LiSr2ScB4O10 (P21/c): calculated and measured properties

Volume: calculated: r²SCAN 11.12 Å³/atom | lab: 11.08 Å³/atom (diffraction)